Calculated properties

compound & space group & system & observed & theory & remark & result \\
\hline
PtPdSi2 & P2_1/m & - & - & PET-OMat-S (machine-learned potential) & - & lowest zone-center optical phonon frequency (negative if imaginary) 45.76 cm-1 \\
B2 RuTi & Pm-3m & - & - & PET-OMAD-S (machine-learned potential) & - & aggregate compressional wave velocity VP 6.260 km s⁻¹; transverse elastic wave velocity in the polycrystal 3.429 km s⁻¹; Debye temperature from elastic constants 471.1 K \\
AsI3 & - & 2D sheet, biaxially strained in plane by +2% & - & WC & - & theoretical energy gap 2.24 eV \\
Mg2GeSiN4 & P21 & - & - & GGA-PBEsol & - & theoretical density 3.808 g/cc; average distance from each atom to its closest neighbor 1.853 angstrom; length of lattice vector a 5.390 angstrom; unit cell dimension b 5.074 angstrom; unit cell dimension c 6.550 angstrom; interaxial angle β in the conventional cell 90.14 degrees \\
ScInAl2N4 & Pm & +1% (100) biaxial strain & - & GW (G₀W₀@PBE) & - & theoretical energy gap 3.12 eV \\
Sn2WMoS8 & Pmm2 & uniaxial strain ∥ [100]: -3% & - & PBE+D3(BJ) & - & length of lattice vector a 3.266 angstrom; unit cell dimension b 11.13 angstrom; unit cell dimension c 6.418 angstrom; theoretical density 5.505 g/cc; average distance from each atom to its closest neighbor 2.438 angstrom; minimum first-shell distance around Mo 2.374 angstrom \\
cubic KNbO3 & - & - & KNbO3 (P4mm): volume = 12.98 Å³/atom (diffraction) & GGA-PBEsol & - & volume per atom 12.6 Å³ per atom \\
BaZnF4 & Cmc2_1 & - & - & AM05 & doubtful & hole effective mass (harmonic mean over directions) 2.696 m0 \\
ordered CdSe0.5Te0.5 & P3m1 & - & - & GGA-PBEsol & - & theoretical density 5.745 g/cc; average distance from each atom to its closest neighbor 2.683 angstrom; length of lattice vector a 4.447 angstrom; unit cell dimension c 7.280 angstrom; avg. NN distance at the Cd site (4 neighbors) 2.728 angstrom \\
Ru3Co & Immm & - & - & GGA-PBEsol & - & net magnetization 0.28 μB/atom \\
1T-TiSe2 & P-3m1 & +1% (0001) biaxial strain & - & vdW-DF-cx & - & lowest zone-center optical phonon frequency (negative if imaginary) 131.9 cm-1 \\
NbFeB & Fmmm & - & - & GGA-PBE & - & enthalpy of formation -0.17 eV/atom \\